Computed values

* SnSiO₄ (space group P4̄2₁m, no. 113): WC computed widest gap near the Fermi level 1.767 eV, computed gap between filled and empty levels 1.767 eV
* orthorhombic magnesium silicon nitride, neutral missing N atom (v_N) (site 2 of 2), 32-atom simulation cell: HSE06@PBE computed widest gap near the Fermi level 2.119 eV, computed gap between filled and empty levels 1.190 eV, net spin moment of the cell 1 μB, largest spin moment on one atom 0.141 μB [measured: undoped MgSiN2 (Pna21): band gap 5.6 eV (X-ray emission and absorption)]
* lanthanum trichloride (LaCl₃) (space group P3̄, no. 147): DFT-HSE06 computed widest gap near the Fermi level 5.746 eV, computed gap between filled and empty levels 5.746 eV [measured: LaCl3 (P63/m): optical gap 6.53 eV (10 K, luminescence excitation spectrum)]
* defect chalcopyrite zinc gallium sulfide, neutral S interstitial (Sᵢ), 35-atom simulation cell: DFT-r2SCAN computed widest gap near the Fermi level 2.315 eV, computed gap between filled and empty levels 2.315 eV
* tungsten(IV) sulfide (WS₂) (space group P6₃/mmc, no. 194): DFT-r2SCAN computed widest gap near the Fermi level 0.990 eV, computed gap between filled and empty levels 0.990 eV [measured: band gap 1.4 eV (2H, bulk, indirect)]
* Rb₃InS₃ (space group C2/m, no. 12), neutral missing In atom (v_In), 28-atom simulation cell: HSE06@PBE computed widest gap near the Fermi level 2.169 eV, computed gap between filled and empty levels 1.012 eV, net spin moment of the cell 0.996 μB, largest spin moment on one atom 0.209 μB
* cristobalite-type BPO4 (space group I-4), Sn substituting for P, 1 in 5: mBJ computed widest gap near the Fermi level 5.860 eV, computed gap between filled and empty levels 0.043 eV
* BiRu₂AsO₆ (space group R3, no. 146): r²SCAN0 computed widest gap near the Fermi level 1.922 eV, computed gap between filled and empty levels 0.824 eV
* LiH₂N (space group C2, no. 5), Cd incorporated on the Li sublattice (Cd_Li) (4-fold site), 1 of 8 replaced: DFT-r2SCAN computed widest gap near the Fermi level 2.982 eV, computed gap between filled and empty levels 0.000 eV
* Ga₃P₃H₂ (space group R3m, no. 160), As incorporated on the P sublattice (As_P) (site 3 of 3), 1 of 12 replaced: HSE06@PBE computed widest gap near the Fermi level 2.199 eV, computed gap between filled and empty levels 2.199 eV
* Cd₃ZnSeTe₃ (space group R3m, no. 160), Ga incorporated on the Cd sublattice (Ga_Cd) (site 3 of 3), 1 of 12 replaced: PW91 computed widest gap near the Fermi level 0.256 eV, computed gap between filled and empty levels 0.000 eV
* HgZnSSe (space group P3m1, no. 156), neutral Se antisite on the S site (Se_S), 36-atom simulation cell: DFT-HSE06 computed widest gap near the Fermi level 0.929 eV, computed gap between filled and empty levels 0.929 eV
* Al₃P₂As (space group P3m1, no. 156), Sb incorporated on the P sublattice (Sb_P) (site 4 of 4), 1 of 16 replaced: DFT-HSE06 computed widest gap near the Fermi level 2.108 eV, computed gap between filled and empty levels 2.108 eV
* CaMg₂Sb₂ (space group P3̄m1, no. 164), Ge incorporated on the Sb sublattice (Ge_Sb), x_Ge = 25%: DFT (LDA) computed widest gap near the Fermi level 0.574 eV, computed gap between filled and empty levels 0.000 eV
* ScAlN2 (space group Pmmm), neutral N vacancy (next to 2 Al and 4 Sc), under +1.6% of biaxial strain in the (100) plane ({110} on the underlying cubic axes), 64-atom cell: r²SCAN+D3(BJ) computed widest gap near the Fermi level 0.740 eV, computed gap between filled and empty levels 0.000 eV
* Al2PAs (space group P3m1), neutral Al vacancy (site 5 of 6), 48-atom cell: DFT-HSE06 computed widest gap near the Fermi level 1.203 eV, computed gap between filled and empty levels 0.000 eV, net spin moment of the cell 1 μB, largest spin moment on one atom 0.172 μB
* Pt4SSe7, Fe substituting for Pt (site 1 of 3) in a sheet, 1 in 8: DFT-PBE computed widest gap near the Fermi level 0.468 eV, computed gap between filled and empty levels 0.197 eV
* CdInAlO₄ (space group Cm, no. 8), neutral missing In atom (v_In), 28-atom supercell, -1.6% in-plane biaxial strain, (112̄0)-oriented in the ordered crystal's frame: DFT-HSE06 computed widest gap near the Fermi level 1.563 eV, computed gap between filled and empty levels 0.169 eV, net spin moment of the cell 3 μB, largest spin moment on one atom 0.490 μB
* SnGe₃S₂Se₂ (space group Pm, no. 6): DFT (LDA) computed widest gap near the Fermi level 0.863 eV, computed gap between filled and empty levels 0.863 eV
* magnesium orthotellurate (Mg₃TeO₆) (space group R3̄, no. 148), neutral Te antisite on the Mg site (Te_Mg), 40-atom simulation cell: HSE06@PBE computed widest gap near the Fermi level 2.309 eV, computed gap between filled and empty levels 1.701 eV
* Hf₂ZrMoO₈ (space group Amm2, no. 38): PBE0@PBE (remark: doubtful) computed widest gap near the Fermi level 3.616 eV
* YGa₂Al₃N₆ (space group Cm, no. 8): PBE0@PBE computed widest gap near the Fermi level 4.229 eV, computed gap between filled and empty levels 4.229 eV
* MgZn₄Se₃Te₂ (space group Cm, no. 8), As incorporated on the Se sublattice (As_Se) (next to 4 Zn), x_As = 16.7%: DFT-PBEsol computed widest gap near the Fermi level 1.133 eV, computed gap between filled and empty levels 0.000 eV
* Mg₂SnGeO₆ (space group R3, no. 146): PBE0@PBE computed widest gap near the Fermi level 5.338 eV, computed gap between filled and empty levels 5.338 eV
* HfZr3O8 (space group Pmm2), neutral O vacancy (site 6 of 6), 24-atom cell: HSE06@PBE computed widest gap near the Fermi level 3.404 eV, computed gap between filled and empty levels 1.967 eV
* CsLaS₂ (space group R3̄m, no. 166), neutral missing Cs atom (v_Cs), 28-atom supercell, +2% in-plane biaxial strain, (0001)-oriented in the ordered crystal's frame: B3LYP computed widest gap near the Fermi level 3.229 eV, computed gap between filled and empty levels 0.871 eV, net spin moment of the cell 1 μB, largest spin moment on one atom 0.064 μB
* Ga5AlAs6 (space group P3m1), In substituting for Ga (site 2 of 5), 1 in 15: r²SCANh computed widest gap near the Fermi level 1.387 eV, computed gap between filled and empty levels 1.387 eV
* WMoO6 (space group P4mm): HSE06@PBE computed widest gap near the Fermi level 1.805 eV, computed gap between filled and empty levels 1.805 eV
* wurtzite CdS (space group P63mc), As substituting for S, 1 in 18: DFT-HSE06 computed widest gap near the Fermi level 1.000 eV, computed gap between filled and empty levels 0.558 eV, net spin moment of the cell 1 μB, largest spin moment on one atom 0.279 μB [measured: undoped CdS (P63mc): band gap 2.4 eV (295 K)]
* corundum-type In2O3 (space group R-3c), neutral In vacancy, 30-atom cell: PBE+D3 computed widest gap near the Fermi level 0.959 eV, computed gap between filled and empty levels 0.000 eV [measured: undoped In2O3 (corundum type, R-3c): band gap 3.0 eV (approximate)]
* NbVO5 (space group Cm): PBE+U computed widest gap near the Fermi level 2.111 eV, computed gap between filled and empty levels 2.111 eV
* silicon(IV) oxide (SiO₂) (space group C2, no. 5), Al incorporated on the Si sublattice (Al_Si) (site 3 of 3), 1 of 8 replaced: DFT-PBE computed widest gap near the Fermi level 5.457 eV, computed gap between filled and empty levels 0.000 eV [measured: undoped SiO2 (phase not stated): band gap 9.0 eV (indirect)]